Calculated properties

With PBEsol, we obtain for ScYLi2S4 in No. 10 a V/N of 18 Å³/atom. Calculations on cubic AlLaO3 in No. 221 with SevenNet-l3i5 (machine-learned potential) yield a V/N of 11 Å³/atom. In the lab, it shows a volume of 11.08 Å³/atom (diffraction). With HSE06, we obtain for SnGaZn2Pd4 in No. 123 a V/N of 15 Å³/atom. Calculations on AgZrMg in No. 129 with r2SCAN+SOC yield a V/N of 20 Å³/atom. With r2SCAN, we obtain for GaCd2CuSe4 in No. 82 ((110) in-plane biaxial strain of -3.6%) a V/N of 24 Å³/atom. Calculations on AgAl in P4/mmm with PBEsol yield a V/N of 16 Å³/atom. In experiments on AgAl (R-3m), the volume is 17.18 Å³/atom (diffraction). Calculations on ordered Mg0.5Zn0.5O in No. 187 (at 8 GPa) with LDA yield a V/N of 10 Å³/atom. Calculations on NbTa2 in No. 139 with r2SCAN yield a V/N of 18 Å³/atom. Calculations on ordered ReSTe0.75Se0.25 in No. 160 with LDA yield a V/N of 20 Å³/atom. Calculations on HBr phase III in Cmc21 (at 1 GPa) with HSE06+D3 yield a V/N of 21 Å³/atom. When HBr (Cmc21) at ambient pressure is measured, the volume is 23.36 Å³/atom (diffraction). With PBEsol, we obtain for Nb2BP in P63/mmc a V/N of 14 Å³/atom. Calculations on Ba2SbAsO6 in No. 225 with r2SCAN-L yield a V/N of 14 Å³/atom.